Simulation summary

| Formula | Space group | System | experiment | Method | Remark | Result |
|---|---|---|---|---|---|---|
| AlSb | - | - | formation enthalpy -50.2 kJ/mol, or -0.26 eV/atom (zincblende, 300 K) | r²SCAN | - | heat of formation -0.3 eV per atom |
| rhombohedral ZnTlGaO$_4$ | R3m | at p = 4.5 GPa | - | GGA-PBEsol | - | calculated lowest direct band-gap energy E$_{dir}$ 0.471 eV |
| orthorhombic TiSi$_3$O$_8$ | Cmmm | - | - | GGA-PBEsol | - | a 6.026 angstrom; lattice parameter b 6.121 angstrom; c-axis length 5.519 angstrom; ρ$_{calc}$ 4.243 g/cm^3; average nearest-neighbour interatomic distance 1.794 angstrom; shortest center-to-vertex distance in the Ti coordination polyhedron 1.908 angstrom |
| cubic LiPdGa$_2$ | Pm$\bar{3}$m | - | - | SCAN | doubtful: it includes the strain energy of another functional's geometry | relative energy vs. Fm$\bar{3}$m ordering 91.56 meV atom⁻¹ |
| 1T-SnSe$_2$ | P$\bar{3}$m1 | - | - | rev-vdW-DF2 | - | harmonic mean of the directional hole effective masses 0.587 m_e |
| BeZnO2 | Pmn21 | -2% biaxial strain in the (001) plane | - | SevenNet-l3i5 (machine-learned potential) | - | strain energy E$_s$ 7.742 meV atom⁻¹; ⟨σ$_∥$⟩ (tension positive) -6.816 GPa |
| monoclinic Sn$_3$Si$_3$N$_8$ | Pm | (010) biaxial strain, ε$_∥$ = +2.4%, ε$_⊥$ = 0 | - | GGA-PBEsol | - | strain energy E$_s$ 16.55 meV atom⁻¹; ⟨σ$_∥$⟩ (tension positive) 8.298 GPa |
| monoclinic SnSi$_5$C$_6$ | Cm | biaxially strained by -2% in the (001) plane | - | GGA-PBE | - | conduction-band effective mass 0.29 m_e |
| NaLiFe2P2 | P4mm | -1% biaxial strain in the (001) plane | - | GGA-PBEsol | - | a 3.665 angstrom; c-axis length 6.519 angstrom; ρ$_{calc}$ 3.861 g/cm^3; average nearest-neighbour interatomic distance 2.385 angstrom; shortest center-to-vertex distance in the Na coordination polyhedron 2.879 angstrom; longest center-to-vertex distance in the Na coordination polyhedron 3.665 angstrom |
| rhombohedral NaBiTi$_2$O$_6$ | R3 | -0.8% axial strain in the [0001] direction | Na0.5Bi0.5TiO3 (alloy, R3c): refractive index 2.346 (film, at 2066 nm, ellipsometry) | r²SCAN | - | lowest Γ-point phonon frequency excluding acoustic modes (imaginary reported as negative) 92.65 cm-1; mean electronic dielectric constant ε$_∞$ 5.974; mean long-wavelength refractive index 2.444; optical birefringence (extraordinary minus ordinary) -0.212 |
| cubic Sr$_2$HfTiO$_6$ | Fm$\bar{3}$m | -3.6% axial strain in the [001] direction | - | SevenNet-0+D3(BJ) (machine-learned potential) | - | strain energy E$_s$ 16.95 meV atom⁻¹; uniaxial normal stress (compression negative) -12.24 GPa |
| orthorhombic Fe$_2$OF$_3$ | Pmn2$_1$ | - | - | r²SCAN | not the ground state | maximum local spin moment 4.067 Bohr magnetons |
| orthorhombic LiO$_3$Cl | Pnma | - | - | GGA-PBEsol | doubtful | harmonic mean of the directional hole effective masses 2.350 m_e |
| trigonal GeSi$_2$ | P$\bar{3}$m1 | - | - | GW (G0W0 from PBE) | - | calculated electronic band gap 0.9 eV |
| trigonal Cu$_2$GaAlO$_4$ | P$\bar{3}$m1 | +1% axial strain in the [0001] direction | - | GGA-PBEsol | - | average transverse strain -0.277 % |
| rhombohedral HfZrNi$_2$Sn$_2$ | R3m | biaxially strained by +1.5% in the (11$\bar{2}$0) plane | - | GGA-PBE | - | strain energy E$_s$ 6.189 meV atom⁻¹; ⟨σ$_∥$⟩ (tension positive) 3.429 GPa |
| cubic SrHfO$_3$ | - | at p = 3 GPa | SrHfO3 (Pnma): band gap 6.1 eV (film, spectroscopic ellipsometry) | rSCAN | - | calculated lowest direct band-gap energy E$_{dir}$ 4.681 eV |
| 1T-HfS$_2$ | - | +2% axial strain in the [1$\bar{1}$00] direction | - | PBE+D3(BJ) | - | average transverse strain -0.329 % |
| cubic Ba$_2$HfTiO$_6$ | Fm$\bar{3}$m | - | - | SevenNet-l3i5 (machine-learned potential) | - | bulk modulus B$_0$ 160 GPa |
| hexagonal CdS | - | - | - | LDA | - | lowest Γ-point phonon frequency excluding acoustic modes (imaginary reported as negative) 41.55 cm-1 |
| NbRuB | P-62m | -1.5% uniaxial strain along [11-20] | - | GGA-PBE | - | density of states N(E) averaged over approximately E$_F$ ± 0.2 eV 0.635 states/eV per atom; uniaxial normal stress (compression negative) -5.094 GPa |
| As2Se3 | C2/m | - | As2Se3 (phase not stated): optical gap 1.78 eV (single crystal, 298 K, photon energy where absorption coefficient is 100 cm-1) | HSE06@PBE | - | calculated electronic band gap 1.0 eV |
| hexagonal PdNi | P$\bar{6}$m2 | biaxially strained by -0.75% in the (10$\bar{1}$0) plane | - | CHGNet 0.3.0 (machine-learned potential) | - | strain energy E$_s$ 1.100 meV atom⁻¹; ⟨σ$_∥$⟩ (tension positive) -1.736 GPa |
| tetragonal ScP$_2$S$_4$Br | P4/mmm | - | - | GGA-PBEsol | - | density of states N(E) averaged over approximately E$_F$ ± 0.2 eV 0.276 states/eV per atom |